DFT results

NbTaSc<sub>2</sub>O<sub>8</sub> (P2, No. 3); revTPSS; average electron effective mass: 2.05 mₑ
zinc indium selenide (Aem2, No. 39), biaxial ε<sub>∥</sub> = -2.4%, (001) plane; PBEsol; calculated band gap: 0.77 eV; vs expt.: unstrained ZnIn2Se4 (defect chalcopyrite, I-4): band gap 1.82 eV (photoelectric)
Ge5C3 (P-43m), +2% uniaxial strain along [001]; GFN1-xTB (tight binding); lowest zone-centre optic mode frequency (negative when imaginary): 113.5 cm⁻¹
Mo<sub>4</sub>Cr<sub>2</sub>NbHf (P4/mmm, No. 123); PBEsol; volume: 15.0 Å3/atom
In<sub>2</sub>TeSe, nanosheet; LDA (remark: doubtful); EA: 4.69 eV
InGaAl2Sb4 (Cm); PBE; calculated smallest valence-to-conduction band gap at the same k-point: 0.180 eV
NaScO2 (I41/amd), at 4.5 GPa; PBEsol; cell length a: 4.349 angstrom; lattice parameter c: 9.188 angstrom; mass density: 3.820 g/cm³; avg. NN distance r<sub>NN</sub>: 2.101 angstrom; minimum first-shell distance around O: 2.072 angstrom; distance from O to its farthest first-shell neighbor: 2.186 angstrom
AgLiO (P-42m, No. 111); LDA (remark: doubtful: it includes the strain energy of another functional's geometry); heat of formation: -1.01 eV per atom
sodium bismuth disulfide (R-3m, No. 166), biaxial ε<sub>∥</sub> = +0.8%, (0001) plane; PBEsol; lowest zone-centre optic mode frequency (negative when imaginary): 88.57 cm⁻¹; orientationally averaged electronic relative permittivity ε<sub>r</sub>,∞: 8.690; long-wavelength index of refraction (isotropic average): 2.948
SnHgAu<sub>6</sub> (R-3m, No. 166); PBEsol; mass density: 17.10 g/cm³; avg. NN distance r<sub>NN</sub>: 2.842 angstrom; cell length a: 4.703 angstrom; lattice parameter c: 22.83 angstrom; first-shell ⟨d⟩ at the Au site: 2.961 angstrom
Li<sub>6</sub>O<sub>2</sub>ClBr (P4/mmm, No. 123); PBE; volume: 12.2 Å3/atom
trisodium yttrium hexafluoride (Fm-3m, No. 225); r²SCAN; heat of formation: -3.39 eV per atom
GeSb<sub>2</sub>Se<sub>2</sub>Te<sub>2</sub>, nanosheet, isotropic in-plane strain of +1.2%; rev-vdW-DF2 (remark: doubtful); ionization potential: 6.03 eV
lead zirconate titanate 50/50 (R3m, No. 160), biaxial ε<sub>∥</sub> = +1%, (0001) plane; HSE03; calculated smallest valence-to-conduction band gap at the same k-point: 3.998 eV
CdPbI₄ (P3m1, #156), under biaxial strain of +1.2% in the (0001) plane; HSEsol (remark: doubtful: the step to a band edge, which was taken from another method's bands, may not hold here); calculated band gap: 2.66 eV
Bi2Te3, sheet; PBEsol; average electron effective mass: 0.11 mₑ
GaBAs<sub>2</sub> (P-4m2, No. 115), with the lattice vectors of AlBAs<sub>2</sub>; r²SCAN; calculated band gap: 0.69 eV
SiO2 (P6422), +1.6% biaxial strain in the (0001) plane; PBEsol; calculated smallest valence-to-conduction band gap at the same k-point: 5.756 eV; vs expt.: unstrained SiO2 (P42/mnm): optical gap 8.75 eV (single crystal, 290 K, optical absorption threshold)
CuLiS (F-43m, No. 216), at 12 GPa; PBEsol+U; static dielectric constant κ: 8.5
VWHf<sub>2</sub>O<sub>8</sub> (Cmmm, No. 65); r²SCAN; total magnetic moment per atom: 0.25 Bohr magnetons per atom
Al<sub>4</sub>ZnCdO<sub>8</sub> (Cm, No. 8), under +3.38% shear between [010] and [100]; PBEsol; avg. NN distance r<sub>NN</sub>: 1.912 angstrom; minimum first-shell distance around Zn: 1.945 angstrom; distance from Zn to its farthest first-shell neighbor: 1.995 angstrom
SnGe<sub>6</sub>Pb (P3m1, No. 156); PET-OMat-S (machine-learned potential); lowest zone-centre optic mode frequency (negative when imaginary): 22.62 cm⁻¹
SiGeO<sub>4</sub> (Cmmm, No. 65); MACE-MPA-0 (machine-learned potential) (remark: without LO-TO splitting); ω<sub>max</sub>(Γ): 859 cm⁻¹
hcp cobalt metal, biaxial ε<sub>∥</sub> = -1.6%, (0001) plane; WC; mean density of states in a window of roughly ±0.2 eV centred on E<sub>F</sub>: 0.834 states/eV per atom; spin polarization near E<sub>F</sub>: -63.73 %; maximum site-projected spin moment: 1.583 μB; vs expt.: unstrained Co (P63/mmc): ordered moment 1.72 μB (for Co, 0 K, neutron diffraction)